Sc6Al2BO (Fm-3m) by r2SCAN meta-GGA → DOS near EF (about ±0.2 eV) 0.333 states/eV per atom
NiCo2GeSi2 (P4mm), with the lattice vectors of RuCo2GeSi2 by LDA+SOC → DOS near EF (about ±0.2 eV) 0.718 states/eV per atom, highest spin magnetic moment among all atomic sites 0.137 Bohr magnetons, maximum absolute local orbital moment 0.007 Bohr magnetons
RhCu2Zn4 (I4/mmm) by r2SCAN meta-GGA → phonon-limited in-plane resistivity ρab at room temperature 28.19 uOhm cm, c-axis electron-phonon resistivity at room temperature 12.07 uOhm cm, electron-phonon coupling strength λ 0.296, electron mean free path λ (300 K) 10.13 nm
MgHf2Rh (P4mm), external pressure of 6 GPa by r2SCAN meta-GGA → DOS near EF (about ±0.2 eV) 0.406 states/eV per atom, average band velocity magnitude at EF 4.460 10⁵ m/s
EuC2 (europium dicarbide) (I4/mmm), +3% equibiaxial strain in (001) by PBEsol+U (remark: doubtful: the result may owe much to the strain of another method's geometry) → magnetic moment per atom 2.30 μB/atom [expt.: unstrained EuC2 (C2/c): saturation moment per atom 2.233 μB (ceramic, 2.5 K, vibrating sample magnetometry up to 14 T)]
Ta2Ti2GeSi (P4mm) by r²SCAN-L → ΔEf -0.46 eV/atom
BaCaIrAgN (Imma) by r²SCAN-L → volume per atom 22.5 Å³/atom
Hg2SnGeAs4 (I-4) by MS-B86bl → volume per atom 27.2 Å³/atom
ScZn3InO6 (R3m) by PET-MAD-S 1.6+D3(BJ) (machine-learned potential) → isotropic shear modulus μ (Hill approximation) 49.21 GPa, Young's modulus (Voigt–Reuss–Hill average) 133.4 GPa, C11 244.0 GPa, C12 158.9 GPa, C13 92.55 GPa, C33 226.0 GPa
Zr4BN3 (Pm-3m) by HSE06 hybrid DFT → ΔEf -1.60 eV/atom
GaAlSb2 (P3m1), +2% uniaxial strain along [0001] by M08-HX → theoretical bandgap 3.12 eV
Ga5N4Sb (Imm2) by PET-MAD-S 1.6 (machine-learned potential) → lowest optical phonon frequency at Γ (imaginary shown as negative) 75.05 cm^-1
Nb2OsNiSn2 (I-42d) by PET-OMat-S (machine-learned potential) → ΔEf -0.21 eV/atom
PbCl2 (lead(II) chloride) (P21/m) by vdW-DF2 → volume per atom 32.1 Å³/atom [expt.: PbCl2 (Pnma): volume 25.91 Å³/atom (diffraction)]
Zn4Te3Se (P-43m) by GGA-PBEsol → mh* (harmonic average over directions) 0.183 m_0, isotropic shear modulus μ (Hill approximation) 25.03 GPa, Young's modulus (Voigt–Reuss–Hill average) 64.92 GPa, highest zone-center phonon frequency of the computed cell 190.3 cm^-1, ZnTe–ZnSe mixing energy (F-43m endmembers as reference) 16.40 meV/atom, Poisson's ratio νH in the Hill approximation 0.297
MgPtCu2 (P4/mmm) by r2SCAN meta-GGA → theoretical bandgap 0.00 eV
Zr2Nb2Pd (I4/mmm) by PET-OMAD-S (machine-learned potential) → bulk modulus B 131 GPa
sphalerite zinc(II) selenide, external pressure of 1 GPa by DFT-LDA → volume per atom 21.2 Å³/atom [expt.: ZnSe (F-43m) at ambient pressure: volume 22.55 Å³/atom (diffraction)]
Cs3SbS3 (R3m) by GGA-PBEsol → ΔEf -0.97 eV/atom
Cs2ZnTiTe4 (I-42m) by r2SCAN meta-GGA → theoretical minimum vertical band gap 1.574 eV
ZrS2 (zirconium(IV) sulfide) (P63mc) by HSE06+D3 → a-axis length 3.663 Å, lattice parameter c 12.09 Å, D_calc 3.672 g/cm3, average distance from each atom to its closest neighbor 2.556 Å, shortest bond length from Zr to its first coordination sphere 2.555 Å, maximum first-shell Zr–neighbour separation r_max 2.556 Å [expt.: ZrS2 (hexagonal, P-3m1): density 3.82 g/cm³ (298 K)]
In2SnPb (I-4m2), +2% axial strain along [010] at fixed cross-section by PBEsol+D3(BJ) (remark: doubtful) → average band velocity magnitude at EF 9.569 10⁵ m/s
La3ZnAl3Si2 (P-62m) by HSE06 hybrid DFT → DOS near EF (about ±0.2 eV) 0.286 states/eV per atom
CdZn3S3Te (Cm), +3% axial strain along [100] at fixed cross-section by PET-OMAD-S (machine-learned potential) (remark: without LO-TO splitting) → highest Γ-point phonon frequency 289 cm^-1
BaSi6N8O (Imm2) by r²SCAN+rVV10+SOC → volume per atom 11.9 Å³/atom
Sc3S4 (C2/m) by r2SCAN meta-GGA → average distance between Sc and its 6 nearest neighbours 2.588 Å
GaAl2BP4 (Pmm2), external pressure of 3 GPa by PBEsol+D3(BJ) → theoretical minimum vertical band gap 0.637 eV
MnRh2Al3 (P4/mmm), +2% equibiaxial strain in (110) by MACE-MPA-0 (machine-learned potential) (remark: without LO-TO splitting) → highest Γ-point phonon frequency 325 cm^-1
PbHfO3 (lead hafnate) (R-3) by GGA-PBEsol → volume per atom 16.5 Å³/atom [expt.: PbHfO3 (Pbam): volume 13.97 Å³/atom (diffraction)]
Au3In (P4/mmm) by BEEF-vdW (remark: without LO-TO splitting) → highest Γ-point phonon frequency 140 cm^-1
θ-aluminum oxide (C2/m) by DD-RSH-CAM+SOC → theoretical minimum vertical band gap 9.165 eV [expt.: Al2O3 (α, R-3c): band gap 8.8 eV (300 K)]
PbVO2H (P4/mmm) by GGA-PBEsol (remark: not the ground state; doubtful) → bulk modulus B 130 GPa